[DFT (r2SCAN)] α-SnSe in No. 62: bulk modulus B0 = 24 GPa [experiment: bulk modulus = 31.1 GPa (alpha-SnSe, GeS type, orthorhombic Pnma, synchrotron powder XRD in DAC)]